First-principles data

ZnIn6SnN8 (P-42m, #111)
functional: DFT (r2SCAN)
density: 6.762 g/cm³
mean distance to the nearest neighbour: 2.098 Å
lattice constant a: 4.958 Å
lattice constant c: 9.839 Å
mean distance from the In site to its 4 nearest neighbours: 2.164 Å

Ta2P3 (P-6m2)
functional: DFT (r2SCAN)
density: 8.927 g/cm³
mean distance to the nearest neighbour: 2.367 Å
lattice constant a: 3.396 Å
lattice constant c: 8.473 Å
mean distance from the Ta site to its 6 nearest neighbours: 2.517 Å

CsSbI6 (R-3m, #166)
functional: DFT (r2SCAN)
density: 4.641 g/cm³
mean distance to the nearest neighbour: 3.029 Å
lattice constant a: 11.46 Å
lattice constant c: 9.587 Å
mean distance from the I site to its first shell of neighbours: 2.905 Å

LiFeO6Cl (P312)
functional: hybrid DFT (HSE06)
density: 3.724 g/cm³
mean distance to the nearest neighbour: 1.732 Å
lattice constant a: 4.625 Å
lattice constant c: 4.674 Å
mean distance from the Li site to its 6 nearest neighbours: 2.222 Å

ScInAuAl (Pmmm, #47)
functional: DFT (r2SCAN)
density: 8.415 g/cm³
mean distance to the nearest neighbour: 2.990 Å
lattice constant a: 4.224 Å
lattice constant b: 4.232 Å
lattice constant c: 4.236 Å
mean distance from the Au site to its 12 nearest neighbours: 2.992 Å

Zn4OTe3 (P-43m), +1.5% biaxial strain in the (001) plane
functional: DFT (r2SCAN)
density: 5.780 g/cm³
mean distance to the nearest neighbour: 2.298 Å
shortest distance from O to its first shell of neighbours: 2.087 Å
longest distance from O to its first shell of neighbours: 2.087 Å
strain normal to the (001) plane: -1.827 %

TiPt3In2 (P4/mmm, #123)
functional: DFT (PBEsol)
density: 14.17 g/cm³
mean distance to the nearest neighbour: 2.763 Å
lattice constant a: 3.281 Å
lattice constant c: 9.396 Å
mean distance from the Pt site to its first shell of neighbours: 2.949 Å

copper selenite (P21/m, #11)
functional: DFT (PBEsol)
density: 5.632 g/cm³
mean distance to the nearest neighbour: 1.870 Å
lattice constant a: 5.065 Å
lattice constant b: 7.376 Å
lattice constant c: 6.091 Å
β of the conventional cell: 99.09 °

titanium nitride (P-6m2, #187)
functional: DFT (r2SCAN)
density: 5.230 g/cm³
mean distance to the nearest neighbour: 2.151 Å
lattice constant a: 2.892 Å
lattice constant c: 2.713 Å
shortest distance from Ti to another atom: 2.151 Å
measured: TiN (cubic, Fm-3m): density = 5.4 g/cm³ (293 K)

dititanium oxide (P42/mnm, #136)
functional: DFT (r2SCAN)
density: 5.059 g/cm³
mean distance to the nearest neighbour: 2.025 Å
lattice constant a: 4.955 Å
lattice constant c: 2.988 Å
mean distance from the Ti site to its 3 nearest neighbours: 2.076 Å
measured: Ti2O (hexagonal, P-3m1): density = 5 g/cm³ (X-ray density)

CrB-type VB (Cmcm)
functional: DFT (r2SCAN)
density: 5.703 g/cm³
mean distance to the nearest neighbour: 2.007 Å
lattice constant a: 3.034 Å
lattice constant b: 8.011 Å
lattice constant c: 2.959 Å
mean distance from the V site to its 7 nearest neighbours: 2.251 Å
measured: density = 5.6 g/cm³ (orthorhombic, theoretical density), a = 3.062, b = 8.05, c = 2.973 Å (295 K, diffraction, on the paper's own axes)

ErCu4In (F-43m, #216)
functional: DFT (PBEsol)
density: 9.887 g/cm³
mean distance to the nearest neighbour: 2.655 Å
lattice constant a: 7.116 Å
mean distance from the Er site to its 16 nearest neighbours: 2.983 Å

TaNiCuAl (F-43m, #216)
functional: DFT (r2SCAN)
density: 10.20 g/cm³
mean distance to the nearest neighbour: 2.594 Å
lattice constant a: 5.992 Å
mean distance from the Ni site to its 8 nearest neighbours: 2.594 Å

Li2MgSnSe2Te2 (C2, #5)
functional: DFT (r2SCAN)
density: 4.090 g/cm³
mean distance to the nearest neighbour: 2.599 Å
lattice constant a: 13.79 Å
lattice constant b: 6.111 Å
lattice constant c: 6.081 Å
β of the conventional cell: 115.4 °

Cu2SnSb (R3m, #160)
functional: DFT (r2SCAN)
density: 7.669 g/cm³
mean distance to the nearest neighbour: 2.661 Å
lattice constant a: 4.054 Å
lattice constant c: 16.77 Å
mean distance from the Cu site to its 7 nearest neighbours: 2.715 Å

Ba4Cu (Pm-3m, #221)
functional: DFT (r2SCAN)
density: 3.665 g/cm³
mean distance to the nearest neighbour: 3.532 Å
lattice constant a: 6.524 Å
mean distance from the Cu site to its 6 nearest neighbours: 3.262 Å

RhAg5 (P4/mmm, #123)
functional: DFT (r2SCAN)
density: 10.69 g/cm³
mean distance to the nearest neighbour: 2.829 Å
lattice constant a: 2.831 Å
lattice constant c: 12.45 Å
mean distance from the Ag site to its 12 nearest neighbours: 2.874 Å

RuPt2Zn (P4/mmm, #123)
functional: DFT (r2SCAN)
density: 16.05 g/cm³
mean distance to the nearest neighbour: 2.696 Å
lattice constant a: 3.813 Å
lattice constant c: 3.962 Å
mean distance from the Ru site to its 12 nearest neighbours: 2.731 Å

Ti3Nb3C4Si2 (P3m1, #156)
functional: DFT (r2SCAN)
density: 5.806 g/cm³
mean distance to the nearest neighbour: 2.239 Å
lattice constant a: 3.129 Å
lattice constant c: 17.76 Å
mean distance from the Nb site to its first shell of neighbours: 2.228 Å

Ca5Se4Te (Immm)
functional: DFT (r2SCAN)
density: 3.902 g/cm³
mean distance to the nearest neighbour: 2.970 Å
lattice constant a: 4.253 Å
lattice constant b: 6.044 Å
lattice constant c: 21.32 Å
mean distance from the Ca site to its 6 nearest neighbours: 3.016 Å

LiSr2NS (P4/mmm, #123)
functional: DFT (r2SCAN)
density: 3.651 g/cm³
mean distance to the nearest neighbour: 2.462 Å
lattice constant a: 5.128 Å
lattice constant c: 3.948 Å
mean distance from the S site to its 12 nearest neighbours: 3.366 Å

Cd3Be2SeTe4 (I-4m2, #119)
functional: DFT (r2SCAN)
density: 5.499 g/cm³
mean distance to the nearest neighbour: 2.619 Å
lattice constant a: 4.262 Å
lattice constant c: 31.40 Å
mean distance from the Be site to its 4 nearest neighbours: 2.453 Å

TlZnRhI6 (P312, #149)
functional: hybrid DFT (HSE06)
density: 5.434 g/cm³
mean distance to the nearest neighbour: 2.788 Å
lattice constant a: 7.169 Å
lattice constant c: 7.785 Å
mean distance from the Zn site to its 6 nearest neighbours: 2.835 Å

sodium tungstate (I-42m, #121)
functional: DFT (r2SCAN)
density: 3.711 g/cm³
mean distance to the nearest neighbour: 1.933 Å
lattice constant a: 5.629 Å
mean distance from the W site to its 4 nearest neighbours: 1.781 Å